DFT results

1. Er<sub>2</sub>Ti<sub>2</sub>O<sub>7</sub> in Fd-3m, (111) slab: DFT-r2SCAN surface energy 1.25 J/m²
2. BaTi(PO4)2 in C2/m: DFT-HSE06 calculated least direct gap 4.49 eV
3. Cd<sub>11</sub>Pd(CN<sub>2</sub>)<sub>12</sub> in C2/m: B3LYP (remark: the magnetic order is undecided) largest atomic moment 1.24 μB, magnetisation 0.04 T
4. LiCl in P6<sub>3</sub>mc: DFT-r2SCAN net magnetic moment 0.00 μB per atom
5. Nb<sub>4</sub>W<sub>5</sub> in I4/mmm: DFT-r2SCAN bulk modulus 250 GPa
6. CsCl-type LaZn: DFT-r2SCAN formation energy -0.33 eV per atom [measured: formation enthalpy = -60 kJ/mol (give or take 0.053, at 298 K, by solution calorimetry in tin)]
7. α-LiAlO<sub>2</sub>: evGW0 calculated band gap 10.47 eV
8. TaMnRu<sub>2</sub> in Fm-3m, (110) slab, slab: large: DFT-r2SCAN adsorption energy of H by r2SCAN -0.91 eV, adsorption energy of CO by r2SCAN -2.339 eV, adsorption energy of H less that of CO by r2SCAN 1.43 eV
9. Ag<sub>24</sub>FeSb<sub>7</sub>O<sub>32</sub> in P1: HSEsol (remark: the magnetic order is undecided) largest atomic moment 2.67 μB, magnetisation 0.04 T
10. Hf<sub>4</sub>GaSi in P4/mcc: DFT-r2SCAN volume 19.1 Å³ per atom
11. epsilon-Hf<sub>3</sub>N<sub>2</sub>, (0001) slab, slab: large: DFT-r2SCAN adsorption energy of H by r2SCAN -1.46 eV
12. ZrNi<sub>4</sub>Zn in F-43m: DFT-r2SCAN density 8.60 g/cm³, energy above competing phases -21 meV/atom, cohesive energy 4.70 eV/atom, states at Fermi level 0.57 per eV per atom